hexagonal GeO2, (0001) surface plane, d_slab = 7.5 Å / HSE06 hybrid DFT / computed energy band gap 4.66 eV [experimental value: bulk GeO2 (hexagonal, quartz type, P3121): band gap = 6.6 eV]
1T-TiSe2, two-dimensional (2D) nanosheet, 4-layer stack / r²SCAN+D3(BJ) / computed energy band gap 0.00 eV [experimental value: TiSe2 (normal phase, 2 trilayers, P-3m1): band gap = 0.05 eV (few layers, film, 2 layers, 300 K, ARPES lineshape fitting)]
ordered Zn0.5Cd0.5Al2O4 (F-43m, cubic) / HSE06@PBE / computed energy band gap 4.75 eV
GaTe, sheet / HSE03 / computed energy band gap 2.03 eV
Mo1 S2 Se2 Sn1 (Pm, monoclinic), two-dimensional (2D) nanosheet, 2-layer stack / DFT (PBEsol) / computed energy band gap 0.00 eV
ordered Sr0.75Ca0.25Si2 (C222, orthorhombic) / r2SCAN meta-GGA / computed energy band gap 0.00 eV
Cu3 In1 O2 (R-3m, rhombohedral) / PBE+D3(BJ) / computed energy band gap 0.00 eV
Mg1 O1, (110) surface plane, d_slab = 10.5 Å / PBE0@PBE / computed energy band gap 4.35 eV [experimental value: bulk Mg1 O1 (Fm-3m): band gap = 7.8 eV]
Al1 In1 O4 Zn1 (R3m, rhombohedral) / PBE+D3 / computed energy band gap 1.73 eV
Zn4S3Se (Cm) / DFT-LDA / computed energy band gap 1.68 eV
Al2 N6 Sc3 Y1 (Pm, monoclinic) / r2SCAN meta-GGA / computed energy band gap 1.41 eV
C49 ZrSi2, (001) surface plane, d_slab = 7.3 Å / DFT (PBEsol) / computed energy band gap 0.00 eV [experimental value: bulk ZrSi2 (Cmcm): band gap = 0 eV (metallic, no gap)]
3C-SiC (F-43m, cubic) / PBE0@PBE / computed energy band gap 2.89 eV [experimental value: band gap = 2.4 eV (3C, zincblende, 298 K)]
ordered Mg0.25Zn0.75O (Cm, monoclinic), (010) surface plane, d_slab = 4.9 Å / DFT (PBEsol) / computed energy band gap 1.90 eV [experimental value: Mg0.25Zn0.75O (alloy, P63mc): band gap = 3.83 eV (film, optical absorption)]
Al1 Ni1 Zr1 (P-62m, hexagonal), (10-10) surface plane, d_slab = 11.8 Å / DFT (PBEsol) / computed energy band gap 0.00 eV
I6 Pb1 Sn1 (R3, rhombohedral) / DFT-LDA / computed energy band gap 0.63 eV
Na2CoAlO4 (C2/m) / DFT (PBE) / computed energy band gap 1.15 eV
Mg3Cd2Zn3S8 (Cmm2) / HSE06@PBE / computed energy band gap 3.25 eV
Cu1 Ni1 (P-6m2, hexagonal), (11-20) surface plane, d_slab = 4.9 Å / optB88-vdW / computed energy band gap 0.00 eV
ordered Hf0.5Zr0.25Ti0.25O2 (Pmm2, orthorhombic) / HSE06 hybrid DFT / computed energy band gap 4.93 eV
YGaPb (P-62m) / DFT-LDA / computed energy band gap 0.00 eV
ordered Ge0.5Si0.5O2 (P-42_1m, tetragonal), (100) surface plane, d_slab = 6.5 Å / HSE06@PBE / computed energy band gap 4.78 eV
brucite-type H2ZnO2, two-dimensional (2D) nanosheet, number of layers: 1 / HSE06@PBE / computed energy band gap 4.20 eV
O4 Ru1 Ti1 (Cmmm, orthorhombic) / DFT (PBE) / computed energy band gap 0.00 eV